Calculated properties

Within DFT-PBE, cubic potassium tetrahydroborate (space group F-43m, cubic) (+2% [110] uniaxial strain, lateral dimensions fixed) is found to have a calculated energy gap of 6.19 eV.

ZnK₄CSe (space group R3m, rhombohedral) ((0001)-plane biaxial strain: -1%) was studied in DFT-PBE, where its strain perpendicular to the (0001) plane equals 0.383 %.

SnGeSi₄ (space group Imm2, orthorhombic) ((001)-plane biaxial strain: +1%) was studied in DFT-PBEsol, where its total energy per atom referenced to zero strain equals 1.820 meV atom⁻¹ and its direction-averaged in-plane stress σip (positive for tension) equals 1.313 GPa.

Within EAM (force field), FeNi (space group P4mm, tetragonal) (-1.5% biaxial strain parallel to (001), zero out-of-plane strain) is found to have a total energy per atom referenced to zero strain of 8.638 meV atom⁻¹ and a direction-averaged in-plane stress σip (positive for tension) of -9.066 GPa.

Within DFT-PBE, CrAuS₂ (space group R3m, rhombohedral) is found to have a V/N of 18.2 A^3/atom. In experiments on it, the volume is 18.78 Å³/atom (diffraction).

Within HSE06+D3(BJ), gallium(III) nitride (space group P-6m2, hexagonal) is found to have a calculated energy gap of 0.00 eV. Experiment gives GaN (P63mc) a band gap of 3.4 eV (bulk).

Within LAK, InSc₃N₄ (space group R-3m, rhombohedral) ((0001)-plane biaxial strain: -2%) is found to have a harmonic mean of the directional hole effective masses of 0.421 m0.

Within DFT (r2SCAN), Ga2PAs (space group Pmn21) is found to have a mass density of 4.752 g/cc, a mean distance to the closest neighbouring atom of 2.380 Å, a unit-cell edge length a of 3.930 Å, a b-axis length of 7.865 Å, a c lattice constant of 5.547 Å and an average nearest-neighbor distance at the 4-coordinate Ga site of 2.406 Å.

Within HSEsol, ZnCdO₂ (space group P-4m2, tetragonal) is found to have a calculated minimum direct energy gap of 1.340 eV.

Within DFT-PBEsol, a 2D sheet of TiCoO₂Br₂ (in-plane uniaxial ε = -2%, ⊥ shortest lattice translation) (remark: doubtful) is found to have a D(E) averaged from about 0.2 eV below to about 0.2 eV above EF of 0.319 states/eV per atom and a spin polarization P close to the Fermi level of -86.80 %.

MnSn₂O₄ (space group Fd-3m, cubic) was studied in PBE+U, where its E_f equals -1.66 eV per atom.

Ru2B3 (space group P63/mmc) (+2% biaxial strain in the (10-10) plane, other dimensions held) was studied in PET-MAD-S 1.6 (machine-learned potential), where its total energy per atom referenced to zero strain equals 17.10 meV atom⁻¹ and its direction-averaged in-plane stress σip (positive for tension) equals 14.07 GPa.

Zr3TiN4 (space group P4/mmm) (+0.75% biaxial strain in the (001) plane) was studied in DFT (LDA), where its V/N equals 11.2 A^3/atom.

Within DFT-PBEsol, MnZnTe2 (space group R-3m) (remark: doubtful) is found to have a c lattice constant of 20.24 Å.

Ti₃SrBa₂O₉ (space group P-3m1, trigonal) (-2% [11-20] uniaxial strain) was studied in DFT-PBE, where its total energy per atom referenced to zero strain equals 4.640 meV atom⁻¹ and its σ (uniaxial, tension positive) equals -5.658 GPa.

CdMgSe₂ (space group R3m, rhombohedral) (at the lattice parameters of MgZnSe₂) was studied in DFT (LDA), where its calculated minimum direct energy gap equals 1.295 eV.

δ-Ni₂Al₃ (+1.6% [0001] uniaxial strain) was studied in SevenNet-l3i5 (machine-learned potential), where its V/N equals 13.9 A^3/atom.

Hf₂SnBaO₆ (space group P4/mmm, tetragonal) was studied in DFT-PBE (remark: doubtful), where its harmonic mean of the directional hole effective masses equals 1.431 m0.

AlTaO4 (space group Cmc21) was studied in DFT-PBEsol, where its E_f equals -2.79 eV per atom.

Ta₂NbHf₂C₅ (space group Imm2, orthorhombic) (+2.25% shear, axes [100] and [001]) was studied in DFT-PBE, where its total energy per atom referenced to zero strain equals 4.859 meV atom⁻¹ and its shear stress τ equals 5.855 GPa.

Within PET-MAD-S 1.6 (machine-learned potential), In3Si6N11 (space group P4bm) is found to have a V/N of 11.5 A^3/atom.

Ge₂OF₂ (space group C2/m, monoclinic) ((001)-plane biaxial strain: -1.5%) was studied in HSE06@PBE, where its calculated energy gap equals 3.96 eV.

InAlNSb (space group P3m1) was studied in DFT-PBE (remark: without LO-TO splitting), where its maximum zone-center phonon frequency (no LO-TO splitting) equals 646 cm⁻¹.

Within WC, L21 AlFeCo₂ (+1.5% [001] uniaxial strain, lateral dimensions fixed) (remark: doubtful) is found to have a D(E) averaged from about 0.2 eV below to about 0.2 eV above EF of 0.267 states/eV per atom and a spin polarization P close to the Fermi level of 66.05 %.

baddeleyite-type TiO2 (space group P21/c) was studied in DFT (r2SCAN), where its V/N equals 9.7 A^3/atom. In the lab, it shows a volume of 8.68 Å³/atom (diffraction).

Within Stillinger-Weber (force field), CdHgS2 (space group R3m) is found to have a wavenumber of the lowest-lying optical phonon at the Brillouin zone centre (negative if imaginary) of 74.46 cm⁻¹.

MoSeTe (space group P6₃mc, hexagonal) was studied in GLLB-SC, where its effective mass of electrons equals 0.49 m0.

Within SevenNet-l3i5 (machine-learned potential), Ba3Hf3Al2P2 (space group P-4m2) (remark: doubtful: it relaxed to a cell whose proportions differ from the given one's by over 8%) is found to have an E_f of -0.03 eV per atom.

Within r2SCAN+rVV10, SnSi₃ (space group C2, monoclinic) (remark: doubtful: it includes the strain energy of another functional's geometry) is found to have an E_f of 0.27 eV per atom.

Within DFT-PBEsol, Zn₂PbSSe₂ (space group P-3m1, trigonal) is found to have a V/N of 20.4 A^3/atom.

Within PET-MAD-S 1.6+D3(BJ) (machine-learned potential), GaAuS3 (space group C2/c) is found to have a V/N of 19.8 A^3/atom.

manganese(II) sulfide (space group Fm-3m, cubic) was studied in LDA (VWN) (remark: not the ground state), where its magnetic moment equals 2.02 μB per atom.